Computed values

Compound  Space group  System  measured  Theory  Result
CsCl-type CsBr  Pm-3m  -  a = 4.29 Å (CsCl type (B2), 298 K), density 4.44 g/cm³ (CsCl type, 293 K)  DFT-PBE  cell length a 4.392 Å; D_calc 4.171 g/cm3; avg. NN distance rNN 3.804 Å
orthorhombic KCu2VSe4  Ama2  -  a = 7.58, b = 18.484, c = 5.565 Å (293 K, diffraction, on the paper's own axes)  DFT-PBE  cell length a 7.743 Å; unit cell dimension b 18.90 Å; length of lattice vector c 5.623 Å; D_calc 4.302 g/cm3; avg. NN distance rNN 2.493 Å; minimum first-shell coordination distance d_min of Se 2.305 Å
monoclinic PtNi3Ge2Si2  Pm  -  -  DFT-PBEsol  cell length a 5.313 Å; unit cell dimension b 3.456 Å; length of lattice vector c 5.782 Å; D_calc 8.956 g/cm3; avg. NN distance rNN 2.322 Å; β (conventional cell) 90.17 °
demicheleite-(Cl) (BiSCl)  -  +1.5% biaxial strain in the (001) plane  BiSCl (Pnma): a = 7.75, b = 3.994, c = 9.976 Å (powder X-ray diffraction, on the paper's own axes); unstrained BiSCl (Pnma): density 6.04 g/cm³ (298 K, X-ray)  PBE+D3(BJ)  cell length a 7.896 Å; unit cell dimension b 4.047 Å; length of lattice vector c 9.569 Å; D_calc 6.006 g/cm3; avg. NN distance rNN 2.723 Å; minimum first-shell coordination distance d_min of S 2.628 Å
hexagonal AlVN2H  P-6m2  +1% biaxial strain in the (0001) plane  -  DFT-PBEsol  cell length a 2.937 Å; length of lattice vector c 5.993 Å; D_calc 3.965 g/cm3; avg. NN distance rNN 1.830 Å; minimum first-shell coordination distance d_min of V 2.042 Å; distance from vanadium to the furthest atom in its first coordination sphere 2.042 Å
tetragonal SnSi7  I-42m  -  -  DFT-PBE  cell length a 5.610 Å; length of lattice vector c 11.20 Å; D_calc 2.971 g/cm3; avg. NN distance rNN 2.396 Å
cubic Na10EuSn12  I-43m  -  a = 11.219 Å (diffraction)  PBE+U  cell length a 11.33 Å
monoclinic HfZr3C2N2  Cm  -  -  DFT (LDA)  cell length a 10.72 Å; unit cell dimension b 3.233 Å; length of lattice vector c 5.595 Å; D_calc 8.770 g/cm3; avg. NN distance rNN 2.271 Å; β (conventional cell) 100.0 °